DFT results

In$_2$PPt$_6$W$_2$ in #123, spin polarization neglected / r²SCAN / volume per atom 16.1 Å³ per atom
BaLi$_2$O$_4$Pb in #12 / r²SCAN / volume per atom 13.9 Å³ per atom
Cs$_3$N$_3$Te in #8 / an optimally tuned hybrid (PBE-based, with a spin-orbit correction) / offset of the lowest direct gap above the band gap, calculated with the optimally tuned hybrid 0.21 eV
Cs$_2$PdCl$_4$ (cesium tetrachloropalladate(II)) in #123 / PBE / ρ 3.10 g cm⁻³ / energy above the convex hull of competing phases -47 meV per atom / cohesive energy 3.01 eV atom⁻¹ [lab value: density = 3.39 g/cm³ (tetragonal)]
BiF$_6$HgNa in #143 / r²SCAN / ρ 7.74 g cm⁻³ / energy above the convex hull of competing phases -17 meV per atom / cohesive energy 3.40 eV atom⁻¹
MnNbO$_4$ in #109 / PBE / ρ 5.17 g cm⁻³ / energy above the convex hull of competing phases 27 meV per atom / cohesive energy 6.11 eV atom⁻¹ [lab value: MnNbO4 (rutile, P42/mnm): density = 5.02 g/cm³ (293 K, pycnometry)]
CrCuO$_5$P in #15 / PBE+U / ρ 4.31 g cm⁻³
Th7Ni3As14 in Imm2, compare: mixture / RPBE against the same mixture / RPBE energy relative to the mixture of competing phases 21 meV per atom
CsFe$_2$LiO$_4$ in #4 / r²SCAN / volume per atom 15.8 Å³ per atom
CrI$_4$Mn in #13 / r2SCAN+U / current spin polarization P (maximized over direction) 0.0 % / largest altermagnetic band splitting 0.00 eV / mean altermagnetic band splitting 0.000 eV / stabilization energy of the best altermagnetic state over the best non-altermagnetic state -0.8 meV per magnetic atom
PdSeO3 in P21/m / HSE06 / calculated band-gap energy 2.84 eV [lab value: PdSeO3 (P21/m): optical gap = 2.71 eV (nanostructure, 2 layers, UV-vis absorption)]
MnNbBr6 in R-3, u: 5.6, double counting: following, kelvin: 600 / PBEsol+DMFT at 600 K with U = 5.6 eV / relative DMFT spectral weight of the magnetic ions at the poorer gap edge (taken as 0 for no gap or a gap set by a wide band) 0.0 %
YI$_3$ (yttrium(III) iodide) in #148 / HSE06+D3 / total magnetic moment per atom 0.00 μ_B/atom
TaMnSi in P-62m, double counting: fixed, kelvin: 600 / PBEsol+DMFT at 600 K with a fixed double counting / relative DMFT spectral weight of the magnetic ions at the poorer gap edge (taken as 0 for no gap or a gap set by a wide band) 0.0 %
Fe4Ga3AlO12 in Pm / r2SCAN+U / volume per atom 10.6 Å³ per atom
Li6Mo2O9 in R-3m / r²SCAN / formation enthalpy -2.21 eV atom⁻¹
Li2MgO2 in P21/c / r²SCAN / total magnetic moment per atom 0.00 μ_B/atom
FeSi$_2$Tb in #63 / PBE / volume per atom 16.5 Å³ per atom
InIrLa in #189 / r²SCAN / volume per atom 23.3 Å³ per atom
F$_6$Rb$_3$Y in #225 / PBE / volume per atom 22.9 Å³ per atom [lab value: F6Rb3Y (I4/mmm): volume = 20.16 Å³/atom (diffraction)]
FeO$_6$SnSr$_2$ in #148 / r2SCAN+U / calculated band-gap energy 0.00 eV
Ga$_9$Li$_8$Sr$_2$ in #160 / r²SCAN / formation enthalpy -0.34 eV atom⁻¹
MgGa2S4 in I-4 / HSE06 / calculated smallest direct band-gap energy E$_g$,dir 3.97 eV
CaGd4O4(BO3)2 in P-1 / r²SCAN / max. atomic moment 6.86 Bohr magnetons / saturation magnetic polarisation J$_s$ 0.00 T / FM stabilisation energy against the most favourable competing order -3 meV per magnetic atom
P$_4$S$_{12}$Si$_3$ in #220 / r2SCANh / total magnetic moment per atom 0.00 μ_B/atom
Bi$_2$F$_2$GaLiO$_4$ in #13 / HSE06 / calculated smallest direct band-gap energy E$_g$,dir 4.47 eV / ρ 7.39 g cm⁻³
AlO$_6$SbSi in #149 / r²SCAN / ρ 5.54 g cm⁻³ / energy above the convex hull of competing phases 87 meV per atom / cohesive energy 5.56 eV atom⁻¹
Ge$_3$InTe in #164 / HSE06 / calculated smallest direct band-gap energy E$_g$,dir 0.40 eV
CaSO$_4$ (calcium sulphate) in #141 / PBE / ρ 2.92 g cm⁻³ / energy above the convex hull of competing phases 23 meV per atom / cohesive energy 5.07 eV atom⁻¹ [lab value: CaSO4 (Cmcm): cohesive energy = 2887.8 kJ/mol (298 K, standard enthalpy of atomisation); CaSO4 (orthorhombic, Cmcm): density = 2.96 g/cm³ (298 K)]
Ba2As in Pnma / r2SCAN+rVV10 / formation enthalpy -1.08 eV atom⁻¹
ClCrO$_4$S in #15 / r2SCAN+U / formation enthalpy -1.69 eV atom⁻¹
SrSnN2 in R-3m / AFQMC on cohesion (against r2SCAN) / ΔE$_{coh}$ (AFQMC − DFT) 0.05 eV atom⁻¹